Simulation summary

- MgBe$_{3}$Se$_{4}$ (P$\bar{4}$3m), +3% (001) biaxial strain: B1WC average volume per atom 19.4 A^3/atom
- Sr3Sb2O8 (R-3m): DFT (PBEsol) average volume per atom 15.7 A^3/atom
- Al4SnSb2Se (I-42m): hybrid DFT (HSE06) average volume per atom 28.1 A^3/atom
- Mg$_{2}$Ti$_{2}$Ir$_{2}$InAl (P$\bar{4}$m2), ε$_{biax}$ = +1% in the (001) plane, all other strains zero: WC hole eff. mass (directional harmonic avg.) 0.692 m_0
- PdCu$_{8}$ (I4/mmm), [001] axis strained uniaxially by -1.2%: GFN1-xTB (tight binding) strain energy E$_{s}$ 0.187 meV atom⁻¹, uniaxial stress (+ tensile, − compressive) -0.359 GPa
- Fe$_{4}$Pt$_{3}$ (I4/mmm): DFT (r2SCAN) (remark: doubtful: it includes the strain energy of another functional's geometry) E$_{f}$ -0.26 eV/atom
- davemaoite (monocalcium silicate) (Pm$\bar{3}$m), -4.5% strain along [001], no Poisson relaxation: rMGGAC electron effective mass m* 0.48 m_0
- C7H10O5 (P21), at 6 GPa: HSE06+D3(BJ) average volume per atom 7.1 A^3/atom; vs observed: C7H10O5 (P21) at ambient pressure: volume = 9.03 Å³/atom (100 K, diffraction)
- antiperovskite Sr$_{3}$SnO: mBJ (remark: doubtful: the gap is so narrow that the bands may be crossed or inverted) calculated electronic band gap 0.10 eV
- high-temperature barium metasilicate: rigid-ion Morse (force field) average volume per atom 16.5 A^3/atom
- CrPt (Pmma): PET-OMat-S (machine-learned potential) (remark: not the ground state) E$_{f}$ -0.20 eV/atom
- Ba2ScBiZr2O9 (Cmmm): MACE-MPA-0 (machine-learned potential) minimum optical phonon frequency ω$_{min}$ at the Γ point (imaginary modes negative) -188.8 1/cm
- Hf2CAs (P63/mmc): hybrid DFT (HSE06) D(E) averaged from about 0.2 eV below to about 0.2 eV above E$_{F}$ 0.370 states/eV per atom
- Ba$_{3}$TiAl$_{2}$O$_{9}$ (P$\bar{3}$m1), keeping the Sr$_{3}$TiAl$_{2}$O$_{9}$ lattice: TPSS D(E) averaged from about 0.4 eV below to about 0.4 eV above E$_{F}$ 0.664 states/eV per atom
- ZrSn$_{3}$S$_{6}$Te$_{2}$ (P3m1): rev-vdW-DF2 D(E) averaged from about 0.4 eV below to about 0.4 eV above E$_{F}$ 0.261 states/eV per atom
- CsRbMnF$_{5}$ (Pmmm): hybrid DFT (HSE06) density 3.655 g cm⁻³, average nearest-neighbor distance ⟨d$_{NN}$⟩ 2.203 Å, unit-cell edge length a 4.229 Å, b-axis lattice constant 6.088 Å, cell length c 6.499 Å, mean distance between the cesium site and the 10 closest atoms 3.175 Å
- zinc(II) sulfide (P6$_{3}$mc), +2.4% strain along [11$\bar{2}$0], no Poisson relaxation: hybrid DFT (HSE06) calculated electronic band gap 3.24 eV; vs observed: unstrained ZnS (phase not stated): band gap = 3.54 eV (bulk)
- mercury dichloride (P$\bar{3}$m1): rev-vdW-DF2 (remark: doubtful: two programs disagree under rev-vdW-DF2) calculated electronic band gap 1.81 eV; vs observed: HgCl2 (Pnma): band gap = 4.4 eV
- CrRhAs (P$\bar{6}$2m), parallel spin configuration: DFT (r2SCAN) calculated electronic band gap 0.00 eV; vs observed: CrRhAs (P-62m): band gap = 0 eV (a metal, no gap)
- MnPt4Zn (P4/mmm): DFT (r2SCAN) (remark: not the ground state; doubtful: it includes the strain energy of another functional's geometry) E$_{f}$ -0.44 eV/atom
- B2 strontium monotelluride, external pressure of 2 GPa: TPSS hole eff. mass (directional harmonic avg.) 0.259 m_0, median energy of optical transitions 4.352 eV
- C30H12O4 (P-1), at 4 GPa: HSE06+D3(BJ) calculated electronic band gap 1.62 eV; vs observed: C30H12O4 (P-1): optical gap = 2.2 eV (film, UV-vis absorption onset)
- Te$_{3}$Se$_{4}$ (C2/m): HSE06+D3(BJ) (remark: doubtful) calculated electronic band gap 0.29 eV
- ScNiNO (Pmmm): DFT (r2SCAN) average volume per atom 10.3 A^3/atom
- Mg$_{2}$Cd$_{3}$S$_{3}$Se$_{2}$ (Imm2), +1% strain along [001], no Poisson relaxation: PBEsol+D3(BJ) calculated direct band gap 1.361 eV
- Pt3O8 (R-3): HLE17 D(E) averaged from about 0.4 eV below to about 0.4 eV above E$_{F}$ 0.672 states/eV per atom
- Ga2Al2NP3 (P3m1), +1.5% uniaxial strain along [0001]: MACE-MPA-0 (machine-learned potential) average volume per atom 18.3 A^3/atom
- MoTaSeTe$_{3}$ (P3m1): rVV10 magnetization M 0.05 μB/atom
- VMoCr2C2 (Pm): SevenNet-l3i5 (machine-learned potential) compression modulus 247 GPa
- Ta$_{3}$W$_{2}$Mo$_{4}$ (P$\bar{3}$m1): EAM (force field) elastic constant C$_{44}$ 104.3 GPa, Poisson's ratio (Voigt–Reuss–Hill average) 0.309, longitudinal wave speed c$_{L}$ in a polycrystal 5.178 km s⁻¹, transverse acoustic velocity v$_{T}$ in polycrystalline form 2.720 km s⁻¹, elastic Debye temperature θ$_{D}$ 356.4 K
- C$_{6}$H$_{4}$F$_{8}$N$_{2}$O$_{6}$ (P$\bar{1}$), -0.8% (100) biaxial strain: rVV10 (remark: doubtful) electron effective mass m* 7.28 m_0
- Mg$_{3}$Pb$_{4}$S$_{3}$Se$_{4}$ (R3m): hybrid DFT (HSE06) calculated direct band gap 1.386 eV